Calculated properties

[DFT-LDA] L12 Mn₃Ir (#221): cell volume per atom = 11 Å³/atom
[rev-vdW-DF2] vanadyl molybdate (#85): calculated E_gap = 0.6 eV [experimental value: optical gap = 0.9 eV (direct allowed extrapolation, lower of two edges, photoacoustic spectroscopy)]
[r²SCAN+rVV10 with independent particles and HSE06's gap, where absorption reaches 1 per μm] Gd(NO3)(OH)2 (P21), on the r2SCAN+rVV10 structure: calculated optical gap E_opt = 5.61 eV
[vdW-DF-cx] bismuth tellurium iodide (#156): enthalpy of formation = -0.3 eV atom⁻¹ [experimental value: formation enthalpy = -82.58 kJ/mol (298 K, EMF data of Aliev and Babanly 2008)]
[vdW-DF-cx] K3Cu3Th2S7 (Cmcm): cell volume per atom = 23 Å³/atom [experimental value: K3Cu3Th2S7 (Pbcn): volume = 23.32 Å³/atom (273 K, diffraction)]
[r²SCAN, corrected for spin-orbit coupling] blue gold (AuIn₂): enthalpy of formation = -0.3 eV atom⁻¹ [experimental value: formation enthalpy = -18 kcal/mol (298.15 K)]
[LAK] wurtzite GaN (P63mc): elastic constant C33 = 391 GPa, elastic constant C44 = 97.5 GPa, elastic constant C66 = 122 GPa [experimental value: C33 = 398 GPa (single crystal, 300 K), C44 = 101 GPa (wurtzite), C66 = 122 GPa (wurtzite, Brillouin scattering)]
[DFT-LDA] α-PdSn₂: a = 6.430 Å, unit-cell edge length c = 24.179 Å [experimental value: a = 6.492, c = 24.363 Å (tetragonal, powder XRD)]
[revPBE] Lu₅In₃ (#193): a = 8.948 Å, unit-cell edge length c = 6.458 Å
[HSE06 hybrid DFT] Rb(H₂SeO₃)(HSeO₃) (#19), geometry optimized with r2SCAN: calculated E_gap = 5.6 eV [experimental value: optical gap = 4.84 eV (single crystal, 293 K, optical absorption edge)]
[optB88-vdW] α-dicobalt silicide: spin moment at the Co site = 0.39 μB
[revTPSS] In4Se3 (Pnnm): longitudinal elastic wave velocity = 3.08 km s⁻¹, vT = 1.71 km s⁻¹, Debye temperature (ΘD) = 187 K [experimental value: longitudinal speed of sound = 3.15 km/s (polycrystal, ultrasonic measurement), transverse speed of sound = 1.81 km/s (polycrystal, ultrasonic measurement), Debye temperature = 198 K (from elastic constants, ultrasonic pulse-echo)]
[DFT (PBEsol)] Cd₁₂Ge₁₇B₈O₅₈ (#81): enthalpy of formation = -1.8 eV atom⁻¹
[PBE0] cubic iron monogermanide: calculated E_gap = 0.0 eV [experimental value: band gap = 0 eV (a metal, no gap)]
[DFT (PBE)] palladium ditelluride (#164): cell volume per atom = 25 Å³/atom [experimental value: volume = 23.90 Å³/atom (113 K, diffraction)]
[HSE06 hybrid DFT] rock salt zirconium(IV) carbide (#225): a = 4.691 Å [experimental value: a = 4.694 Å]